crystal & symmetry & system & theory & result & experiment \\
\hline
BaAl$_4$ & I4/mmm & biaxially strained by +3% in the (001) plane & PET-MAD-S 1.6 (machine-learned potential) & lowest optical phonon at the zone centre (negative if imaginary) 93.41 cm⁻¹ & - \\
thallium gallium telluride & I4/mcm & ε_[001] = -4.5%, uniaxial & PBEsol & lowest optical phonon at the zone centre (negative if imaginary) 20.75 cm⁻¹ & - \\
iron(II) bromide & - & two-dimensional (2D) nanosheet, in-plane strain: +3%, biaxial & r2SCAN & lowest optical phonon at the zone centre (negative if imaginary) 32.05 cm⁻¹ & - \\
PbHg$_4$Se$_5$ & Imm2 & - & MACE-MPA-0 (machine-learned potential) & lowest optical phonon at the zone centre (negative if imaginary) 13.45 cm⁻¹ & - \\
lithium gallium telluride & R3m & - & r2SCAN & lowest optical phonon at the zone centre (negative if imaginary) 38.30 cm⁻¹ & - \\
W4MoN5 & P-6m2 & - & MACE-MPA-0 (machine-learned potential) & lowest optical phonon at the zone centre (negative if imaginary) 72.54 cm⁻¹ & - \\
CaCdF$_4$ & P4/mmm & biaxially strained by -0.8% in the (100) plane & PET-OMAD-S+D3(BJ) (machine-learned potential) & lowest optical phonon at the zone centre (negative if imaginary) 126.3 cm⁻¹ & - \\
zinc-blende SiGe & F$\bar{4}$3m & biaxially strained by +1.2% in the (110) plane & Tersoff (force field) & lowest optical phonon at the zone centre (negative if imaginary) 432.6 cm⁻¹ & - \\
Zn$_{10}$SSe$_8$Te & Cm & - & PET-MAD-S 1.6 (machine-learned potential) & lowest optical phonon at the zone centre (negative if imaginary) 49.87 cm⁻¹ & - \\
rutile TiO2 & P42/mnm & -0.75% biaxial strain in the (001) plane & GFN1-xTB (tight binding) & lowest optical phonon at the zone centre (negative if imaginary) -177.8 cm⁻¹ & - \\
gallium tantalate & I4$_1$/amd & - & PBEsol & lowest optical phonon at the zone centre (negative if imaginary) 109.8 cm⁻¹ & - \\
GeSn$_4$SeTe$_4$ & I4mm & - & PET-MAD-S 1.6 (machine-learned potential) & lowest optical phonon at the zone centre (negative if imaginary) -91.83 cm⁻¹ & - \\
Ga & Cmce & - & PBEsol & lowest optical phonon at the zone centre (negative if imaginary) 74.05 cm⁻¹ & - \\
Pb$_2$ZnSe$_2$Te & Immm & - & PET-OMat-S (machine-learned potential) & lowest optical phonon at the zone centre (negative if imaginary) -70.51 cm⁻¹ & - \\
Ga$_5$AlP$_2$As$_4$ & R3 & - & PET-OMAD-S+D3(BJ) (machine-learned potential) & lowest optical phonon at the zone centre (negative if imaginary) 55.12 cm⁻¹ & - \\
LiOH & R3m & -1.5% uniaxial strain along [0001] & PBEsol & lowest optical phonon at the zone centre (negative if imaginary) 376.3 cm⁻¹; mean electronic relative permittivity 2.633 & - \\
GaAlN$_2$ & Pmc2$_1$ & - & PBE & lowest optical phonon at the zone centre (negative if imaginary) 139.9 cm⁻¹; mean electronic relative permittivity 5.158; long-wavelength refractive index (mean over directions) 2.271 & Al0.5Ga0.5N (alloy, P63mc): electronic permittivity 4.4 (film, in the basal plane, infrared ellipsometry) \\
GaNbC$_2$ & P6$_3$mc & - & SevenNet-l3i5 (machine-learned potential) & lowest optical phonon at the zone centre (negative if imaginary) 95.65 cm⁻¹ & - \\
In$_6$Se$_7$ & P2$_1$/m & - & PET-MAD-S 1.6 (machine-learned potential) & lowest optical phonon at the zone centre (negative if imaginary) 21.96 cm⁻¹ & - \\
1T-platinum diselenide & - & - & PBE+D3(BJ) & lowest optical phonon at the zone centre (negative if imaginary) 160.0 cm⁻¹ & - \\
ThZn2 & P6/mmm & +3.6% shear strain between [1-100] and [11-20] & r2SCAN & lowest optical phonon at the zone centre (negative if imaginary) 110.9 cm⁻¹ & - \\
In$_2$SeS & P$\bar{3}$m1 & - & LDA & lowest optical phonon at the zone centre (negative if imaginary) 19.62 cm⁻¹ & - \\
RuNiAl$_2$ & P4/mmm & (001) biaxial strain, ε$_∥$ = +3%, ε$_⊥$ = 0 & PBEsol & lowest optical phonon at the zone centre (negative if imaginary) 144.2 cm⁻¹ & - \\
BaAlSiH & P3m1 & (0001) biaxial strain, ε$_∥$ = +1%, ε$_⊥$ = 0 & PBE & lowest optical phonon at the zone centre (negative if imaginary) 133.7 cm⁻¹ & - \\